Simulation summary

Compound  Symmetry  System  observed  Functional  Remark  Theoretical electronic band gap [eV]
AgSnSb  P3m1  +1% biaxial strain in the (0001) plane, other dimensions held  -  r²SCAN  -  0.00
triclinic NbI₅  P1̄  -  NbI5 (phase not stated): band gap = 1.0 eV  HSE12  -  1.56
C8H10P2  P21/c  at 4 GPa  -  M06-SX  -  4.30
orthorhombic AlO  Imm2  -  -  HSE12s  -  3.07
orthorhombic Ta₁₃Cu₃  Amm2  -  -  HISS  -  0.00
scheelite NbLuO₄  I4₁/a  -  -  r²SCAN  -  4.22
MgMn3SeTe3  Amm2  -  -  HSE  not the ground state  1.79
In3GaTeSe2S  P2/m  -  -  r2SCAN+D3(BJ)  -  0.72
triclinic C₂₂H₁₂S₄  P1̄  -  -  r2SCAN+rVV10  doubtful: the cell isn't fully relaxed  1.65
tetragonal Pd₃AuY₂  P4mm  under uniaxial strain of +0.5% in the [100] direction  -  BEEF-vdW  -  0.00
monoclinic ordered ZrSe₁.₅Te₀.₅  C2/m  under uniaxial strain of +0.5% in the [010] direction  -  rev-vdW-DF2  -  0.00
tetragonal CuBaTe₂  P4/nmm  +1% biaxial strain parallel to (001)  -  HSE  -  0.00
orthorhombic Ta₂ZrC  Cmmm  -  -  HSE  -  0.00
orthorhombic Al₅Pt₃  Cmmm  in the Pt₃Cu₅ lattice  -  HSE  -  0.00
thortveitite (Sc₂Si₂O₇)  -  pressure: 3 GPa  -  r2SCAN0  -  7.68
La2Ni2SnSiN2  P4mm  -  -  WC  -  0.00
SnSe  I4/m  +1.6% biaxial strain in the (001) plane  unstrained SnSe (Pnma): band gap = 0.9 eV (indirect)  HSE  -  1.78
cubic PtMgLiAs  F4̄3m  -  -  r²SCAN  -  0.00
orthorhombic Ni₃B₂  Immm  under uniaxial strain of -1% in the [001] direction  -  r²SCAN  -  0.00
HfAuAg  I4mm  -  -  HISS  -  0.00
corundum-type Mg4Ta2O9  P-3c1  P-3c1 order with 50% unlike pairs  -  LDA  -  4.12
cubic PbCs₂F₆  Fm3̄m  -  -  RS-DDH  -  8.47
C10H8  P21/c  -  band gap = 5.0 eV (lower end of the quoted range of measured gaps)  DSH  -  5.17
monoclinic Y₂O₃  C2/m  -  Y2O3 (Ia-3): band gap = 5.5 eV  GW (G0W0@HSE06)  -  6.22
trigonal Al₃In₃P₄As₂  P3m1  -  -  r2SCANh  -  1.87
rhombohedral Mn₃CrW₂  R3̄m  -  -  r²SCAN  doubtful  0.00
Rb2LiPF6  Fm-3m  -  -  HSE  -  5.38
TiRh4Zn2Ge  P4/mmm  +1% biaxial strain in the (001) plane  -  r2SCAN+SOC  -  0.00
monoclinic CdCu₂GeS₃Te  Cm  -  -  r2SCAN0  -  2.15
tetragonal TiCaO₃ perovskite  -  -  TiCaO3 (perovskite): band gap = 3.5 eV (approximate value)  GGA-PBEsol  -  2.34
monoclinic Zr₄PSe₅  C2/m  +0.8% biaxial strain parallel to (001)  -  GFN1-xTB (tight binding)  -  0.00
AgAuSn  F-43m  -  -  M06-SX  -  0.00